tetragonal Hf2MoRu (P4/mmm) by r2SCAN meta-GGA → lattice constant a 3.252 Å, lattice constant c 6.616 Å, density 13.15 g/cm³, mean distance to the nearest neighbour 2.821 Å
monoclinic Si2GeSn (Cm), under uniaxial strain of -1.5% in the [010] direction by r2SCAN meta-GGA → lattice constant a 14.76 Å, lattice constant b 4.020 Å, lattice constant c 6.725 Å, density 4.146 g/cm³, mean distance to the nearest neighbour 2.437 Å, shortest distance from Si to its first shell of neighbours 2.363 Å
orthorhombic CdHg3STe3 (Amm2) by r2SCAN meta-GGA → lattice constant a 4.525 Å, lattice constant b 9.068 Å, lattice constant c 12.82 Å, density 7.128 g/cm³, mean distance to the nearest neighbour 2.708 Å, mean distance from Hg to its 4 nearest neighbours 2.786 Å
orthorhombic Fe2Co (Cmmm) by DFT (PBEsol) → lattice constant a 3.964 Å, lattice constant b 11.91 Å, lattice constant c 2.799 Å, density 8.577 g/cm³, mean distance to the nearest neighbour 2.426 Å
triclinic Al2Te2BrI (P1) by rVV10 → lattice constant a 4.129 Å, lattice constant b 6.625 Å, lattice constant c 8.142 Å, density 3.992 g/cm³, mean distance to the nearest neighbour 2.508 Å, mean distance from Br to its nearest neighbour 2.305 Å
Na2Li2ZrO4 (C2/m) by r2SCAN meta-GGA → lattice constant a 10.95 Å, lattice constant b 3.224 Å, lattice constant c 7.769 Å, density 3.296 g/cm³, mean distance to the nearest neighbour 2.046 Å, β of the conventional cell 127.8 °
monoclinic Ga2S3 (Cc) by r2SCAN meta-GGA → lattice constant a 11.25 Å, lattice constant b 6.457 Å, lattice constant c 7.059 Å, density 3.562 g/cm³, β of the conventional cell 121.1 °, longest distance from Ga to its first shell of neighbours 2.334 Å [experiment: a = 11.117 Å (monoclinic ordered metal-deficient zinc blende, Cc setting, powder XRD, on the paper's own axes), density 3.7 g/cm³ (monoclinic, 298 K)]
Zn2SiO4 (I-42d) by DFT (PBEsol) → lattice constant a 7.019 Å, lattice constant c 6.427 Å, density 4.674 g/cm³, mean distance to the nearest neighbour 1.734 Å [experiment: a = 7.007, c = 6.464 Å (diffraction structure refinement); Zn2SiO4 (willemite, R-3): density 4 g/cm³ (specific gravity)]
MgCdS2 (P3m1) by r2SCAN meta-GGA → lattice constant a 4.091 Å, lattice constant c 6.627 Å, density 3.473 g/cm³, mean distance to the nearest neighbour 2.474 Å, shortest distance from Mg to its first shell of neighbours 2.449 Å, longest distance from Mg to its first shell of neighbours 2.469 Å
β-ZrSi, under uniaxial strain of +2.4% in the [010] direction by r2SCAN meta-GGA → lattice constant a 3.751 Å, lattice constant b 10.18 Å, lattice constant c 3.746 Å, density 5.538 g/cm³, mean distance to the nearest neighbour 2.596 Å, shortest distance from Zr to its first shell of neighbours 2.740 Å [experiment: ZrSi (Cmcm): a = 3.752, b = 9.9, c = 3.749 Å (powder, Debye-Scherrer X-ray diffraction, on the paper's own axes); unstrained ZrSi (B27 orthorhombic, Pnma): density 5.56 g/cm³]
monoclinic In6GaAs3Sb4 (Cm), under 1 GPa by r2SCAN meta-GGA → lattice constant a 19.27 Å, lattice constant b 4.432 Å, lattice constant c 10.82 Å, density 5.689 g/cm³, mean distance to the nearest neighbour 2.657 Å, shortest distance from As to its first shell of neighbours 2.475 Å
tetragonal GeSi4 (I-4m2) by HSE06 hybrid DFT → lattice constant a 3.880 Å, lattice constant c 27.37 Å, density 2.981 g/cm³, mean distance to the nearest neighbour 2.367 Å, shortest distance from Si to its first shell of neighbours 2.360 Å, longest distance from Si to its first shell of neighbours 2.394 Å